First-principles data

[r2SCAN] rutile (titania), (110) surface plane: IP = 7.60 eV; vs measured: ionisation energy = 8.2 eV ((110) face)
[r2SCAN] ordered AgGeSbSe2.5S0.5(010) surface (space group Pc, no. 7): IP = 5.41 eV
[r2SCAN] FeCa6N5(101) surface (space group Pnma, no. 62): IP = 1.88 eV
[r²SCAN+rVV10] CsW2NO2F14(01-2) surface (space group P-1, no. 2): IP = 8.70 eV
[r2SCAN] Al2Mg3Si3O12(110) surface (space group Ia-3d, no. 230): IP = 6.66 eV
[r2SCAN] ordered Mg0.25Cd0.25Zn0.5As(001) surface (space group P21, no. 4): IP = 4.66 eV
[r2SCAN] HfCdS3(0001) surface (space group R-3, no. 148): IP = 6.54 eV
[r2SCAN] tetragonal tantalum oxyphosphate(001) surface: IP = 9.23 eV
[r2SCAN] β-HfMo2O8 (space group C2/c), (110) surface: IP = 9.23 eV
[r²SCAN+rVV10] scandium pyrogermanate(100) surface (space group Fd-3m, no. 227): IP = 6.59 eV
[r²SCAN+rVV10] ScKS2(10-14) surface (space group R-3m, no. 166): IP = 4.94 eV
[r²SCAN+rVV10] Al3Mg6Bi2SbTe6(10-10) surface (space group P31m, no. 157): IP = 5.21 eV
[r2SCAN] M'-type yttrium tantalate(010) surface: IP = 7.87 eV
[r²SCAN+rVV10] Ba2Sr2AsPH2 (space group P21), (102) surface: IP = 3.20 eV
[r2SCAN] AgY2KO4(01-12) surface (space group P-3m1, no. 164): IP = 4.30 eV
[r2SCAN] gallium(II) selenide(110) surface (space group I4/mcm, no. 140): IP = 5.00 eV; vs measured: GaSe (phase not stated): ionisation energy = 5.4 eV